Computed values

orthorhombic Lu$_3$Fe$_2$Si$_3$ (space group Cmcm, #63)
functional: DFT-r2SCAN
cell volume per atom: 17.4 Å³/atom

hexagonal rhenium triboride (space group P6$_3$/mmc, #194), (10-11) surface
functional: DFT-r2SCAN
γ$_{surf}$: 1.52 J/m²

triclinic VW$_6$O$_{12}$ (space group P1, #1)
functional: DFT-r2SCAN
max. atomic moment: 1.99 μ_B
magnetization: 0.00 T
energy change from FM to the most stable non-FM ordering: -4 meV per magnetic atom

tetragonal GeSiSe$_4$ (space group I-4, #82)
functional: TASK
computed band gap: 2.42 eV

monoclinic Hf$_2$Mo$_2$C$_3$ (space group C2/m, #12)
functional: DFT-r2SCAN
ratio of the two largest principal plasma energies (smaller/larger): 0.85
solar absorption efficiency of a flat surface: 48 %
daylight transmittance at a film thickness of 10 nm: 22 %
−ε′/ε″ (633 nm): 0.00
633 nm reflectivity: 48 %
reflectance contrast between polarisations at 633 nm: 7 points

triclinic zinc molybdenum oxide (space group P-1, #2), (001) surface
functional: DFT-r2SCAN
γ$_{surf}$: 0.37 J/m²

rhombohedral Ta$_3$B (space group R-3c, #167)
functional: DFT-r2SCAN
cell volume per atom: 15.8 Å³/atom

MgCdSi2As4 (space group I-4)
functional: r2SCAN, quasi-harmonic to first order
average linear CTE at room temperature (r2SCAN): 5.5 ×10⁻⁶ K⁻¹
mean linear CTE (300–1000 K, r2SCAN): 6.2 ×10⁻⁶ K⁻¹
average Grüneisen parameter at room temperature (r2SCAN): 0.69
r2SCAN thermal pressure coefficient at room temperature: 1.08 MPa/K
α$_a$ (300 K, r2SCAN): 8.8 ×10⁻⁶ K⁻¹
r2SCAN b-axis CTE at room temperature: 8.8 ×10⁻⁶ K⁻¹

CsAg (space group Fm-3m)
functional: r2SCAN+rVV10
cell volume per atom: 51.7 Å³/atom

tetragonal TiV$_3$O (space group P4/mmm, #123), (103) surface
functional: DFT-PBEsol
remark: perhaps lowered by a distortion
γ$_{surf}$: 3.81 J/m²

hexagonal Li$_3$Zn$_2$Sn$_4$ (space group P6$_3$/mmc, #194)
functional: DFT-r2SCAN
incompressibility: 46 GPa

monoclinic KAsP$_2$O$_7$ (space group P2$_1$/c, #14)
functional: DFT-r2SCAN
ρ: 2.67 g/cc
energy above the convex hull of competing phases: 23 meV atom⁻¹
atomisation energy per atom: 4.87 eV per atom

rhombohedral Co$_3$Ni$_4$CuSi$_{16}$ (space group R-3m, #166), spin-orbit: if heavy
functional: DFT-r2SCAN
electrical resistivity due to phonon scattering at room temperature in the direction of highest conductivity (r²SCAN plus any spin-orbit coupling correction): 9.65 μΩ cm
resistivity anisotropy ρ$_{max}$/ρ$_{min}$ (r2SCAN, with any spin-orbit correction): 1.03
r2SCAN Ziman electron-phonon resistivity at 77 K, SOC-corrected where applicable: 1.01 μΩ cm
r2SCAN phonon-limited temperature coefficient of resistivity α at room temperature with any correction for spin-orbit coupling: 0.411 % per K
Drude relaxation time at room temperature (r2SCAN, with any spin-orbit correction): 24.1 fs
plasma energy ħω_p calculated with r2SCAN, including any SOC shift: 4.55 eV

MnPtO4 (space group P21/c)
functional: r2SCAN+U
cell volume per atom: 10.7 Å³/atom

tetragonal MgTiTeO$_6$ (space group P4$_2$nm, #102)
functional: r2SCAN+U
net magnetization: 0.00 Bohr magnetons per atom

tetragonal Y$_4$Co$_3$Ga$_{16}$ (space group P4/mmm, #123), (203) surface, spin polarization neglected
functional: DFT-r2SCAN
γ$_{surf}$: 1.37 J/m²

orthorhombic AlGe$_2$Si$_2$As (space group Pmn2$_1$, #31)
functional: r2SCAN+rVV10
formation energy per atom: -0.18 eV per atom

ZnHf4Se8 (space group F-43m)
functional: DFT-r2SCAN
ρ: 7.42 g/cc
energy above the convex hull of competing phases: 37 meV atom⁻¹
atomisation energy per atom: 5.05 eV per atom
total density of states (TDOS) at E$_F$: 0.44 per eV per atom

monoclinic CsNdCuTe$_3$ (space group P2$_1$/m, #11), (100) surface
functional: r2SCAN+rVV10
work function Φ: 5.36 eV

tetragonal ReRu$_2$GaGe$_4$ (space group P-4n2, #118)
functional: DFT-r2SCAN
ρ: 10.32 g/cc
energy above the convex hull of competing phases: 15 meV atom⁻¹
atomisation energy per atom: 5.01 eV per atom

baddeleyite titania
functional: HSE06+D3
computed band gap: 3.85 eV
measured: TiO2 (anatase, I41/amd): band gap 3.14 eV (powder, single-beam photoacoustic spectroscopy)

tetragonal Ba$_4$GaAl$_5$MoO$_{16}$ (space group I-4m2, #119)
functional: DFT-PBEsol
ρ: 4.03 g/cc
energy above the convex hull of competing phases: 7 meV atom⁻¹

monoclinic SrLaNbVO$_6$ (space group Pc, #7)
functional: r2SCAN+U
G: 79 GPa
Young's modulus of elasticity: 203 GPa

L10 PdCd
functional: phonons alone in PBEsol, at 300 K
electron mean free path at room temperature: 39.1 nm

monoclinic CdMn$_5$Al$_4$As$_4$Se$_6$ (space group Pm, #6)
functional: DFT-r2SCAN
remark: without scattering by spins
r2SCAN phonon thermal conductivity in the a direction at room temperature from Boltzmann transport theory: 3.98 W/m·K
κ$_L$ along b at room temperature (r2SCAN, phonon BTE): 8.54 W/m·K
lattice thermal conductivity κ$_L$ in the c direction at room temperature from the phonon BTE with the r2SCAN functional: 5.74 W/m·K
direction-averaged phonon thermal conductivity of the isotopically pure crystal at room temperature from the Boltzmann transport equation with r2SCAN: 6.14 W/m·K
phonon thermal conductivity κ$_{ph}$ in the direction where it is highest, from the Boltzmann equation with r2SCAN at room temperature: 8.54 W/m·K

β-strontium carbodiimide (space group R-3m, #166)
functional: r2SCANh
low-frequency dielectric constant: 7.2

KGaSb4 (space group Pnma), temperature: 600, bands: hse06, carriers: holes, doping: 19
functional: AMSET without the carriers' screening of phonons (r2SCAN's bands fitted to HSE06's, with spin-orbit coupling)
AMSET-calculated hole mobility μ$_h$ at 600 K: 46 cm2/V·s
AMSET hole mobility along the second-best axis at 600 K: 39 cm2/V·s
POP share of the total hole scattering rate at 600 K (pure crystal): 89 %
polar optical phonon scattering rate of holes in the pure crystal at 600 K: 59.0 per ps
μ$_p$ from AMSET at 600 K and 10¹⁹ holes/cm³: 34 cm2/V·s
p-type conductivity at p = 10¹⁹ cm⁻³ and 600 K (AMSET): 54 S/cm

cuprite (dicopper oxide), temperature: 300, carriers: electrons, doping: 19
functional: DFT-r2SCAN
μ$_e$ (AMSET, 300 K, second-best axis): 138 cm2/V·s
ratio of POP to total scattering rate for electrons in the pristine crystal at room temperature: 53 %
polar optical phonon scattering rate of electrons in the pure crystal at room temperature: 7.2 per ps
electron mobility at n = 10¹⁹ cm⁻³ and 300 K (AMSET): 53 cm2/V·s
electron conductivity σ$_n$ at room temperature (10¹⁹ electrons/cm³, AMSET): 85 S/cm
maximum n-type power factor along the best axis at room temperature (AMSET): 11.2 μW/(cm K²)

Li2W2O7 (space group C2)
functional: r2SCANh
low-frequency dielectric constant: 18.6
measured: Li2W2O7 (P-1): static permittivity 12.2 (polycrystal, 94.1% dense, microwave measurement at 9.8 GHz)

tetragonal SrLa$_2$Mn$_3$Sn$_3$ (space group P4/nmm, #129), (001) surface
functional: DFT-r2SCAN
work function Φ: 1.93 eV

calcite lutetium orthoborate (space group R-3c, #167)
functional: r2SCAN, of the electrons alone, at long wavelengths
birefringence: 0.079
refractive index: 1.806

BaDyAgTe3 (space group Cmcm), temperature: 300
functional: Boltzmann equation in r2SCAN+rVV10
lattice thermal conductivity (κ$_{xx}$ + κ$_{yy}$ + κ$_{zz}$)/3 at room temperature (r2SCAN, BTE): 1.37 W/m·K
smallest principal value of the lattice thermal conductivity tensor at room temperature from the Boltzmann transport equation with r²SCAN: 0.94 W/m·K
κ$_{ph}$ anisotropy ratio (max/min, 300 K, r2SCAN-BTE): 2.05
mode-averaged phonon linewidth normalized by frequency at room temperature in r2SCAN with van der Waals corrections: 2.2 %
off-diagonal share of the phonon thermal conductivity at room temperature (r2SCAN including dispersion interactions): 8.00 %